{"compound": "InGaSe₂", "system": "2D sheet, biaxial in-plane strain ε = +1%", "method": "PBEsol", "remark": "without LO-TO splitting", "maximum zone-center phonon frequency (no LO-TO splitting) [1/cm]": 269}
{"compound": "Ca₂CrNiO₆", "space_group": "P4/mmm", "method": "PBEsol", "E_f [eV/atom]": -2.10}
{"compound": "Sc₂PBr", "space_group": "P4/mmm", "method": "PBE", "D(E) averaged from about 0.2 eV below to about 0.2 eV above EF [states/eV per atom]": 1.202, "Fermi velocity averaged over the Fermi surface [10⁵ m/s]": 2.625}
{"compound": "NiAs-type TiTe", "space_group": "P63/mmc", "method": "PBEsol", "remark": "doubtful", "Fermi velocity averaged over the Fermi surface [10⁵ m/s]": 2.082}
{"compound": "Cd₂ZnTe₃", "space_group": "I4̄m2", "system": "uniaxial [001] strain of -1%", "method": "HSE06@PBE", "theoretical band gap [eV]": 1.63}
{"compound": "chalcopyrite AgGaSe₂", "experimental value": "volume 24.42 Å³/atom (diffraction)", "method": "PBE", "average volume per atom [Å³/atom]": 25.8}
{"compound": "ZnSc₂O₄ spinel", "method": "LDA", "theoretical band gap [eV]": 2.93}
{"compound": "SnGe₂Si₃N₈", "space_group": "C2", "system": "(001) in-plane biaxial strain of -2%", "method": "WC", "remark": "doubtful", "directionally averaged hole effective mass (harmonic mean) [m0]": 1.237}
{"compound": "Hf₂ZrNbO₈", "space_group": "P4̄m2", "method": "PBE", "remark": "doubtful: the average over energy may be far from the value at the Fermi level itself, and can even change the other way", "D(E) averaged from about 0.4 eV below to about 0.4 eV above EF [states/eV per atom]": 0.261}
{"compound": "SnSi₃O₈", "space_group": "Fmm2", "system": "at p = 3 GPa", "method": "WC", "average volume per atom [Å³/atom]": 19.4}
{"compound": "Cu₃TeS₃Cl", "space_group": "R3m", "system": "(112̄0) in-plane biaxial strain of +1%", "method": "r²SCAN", "theoretical band gap [eV]": 1.03}
{"compound": "GaS", "system": "2D sheet", "method": "PBE", "lowest q = 0 optical phonon frequency ν_opt (minus sign if imaginary) [1/cm]": 67.82}